First-principles data

Within DFT-PBE, GaAs (P63mc) (on the lattice of GaP) (remark: without LO-TO splitting) is found to have a highest phonon wavenumber at q = 0 (without LO–TO splitting) of 301 cm-1. Experiment gives GaAs (P63mc) a highest zone-centre phonon of 267 cm⁻¹ (nanostructure, Raman scattering at room temperature).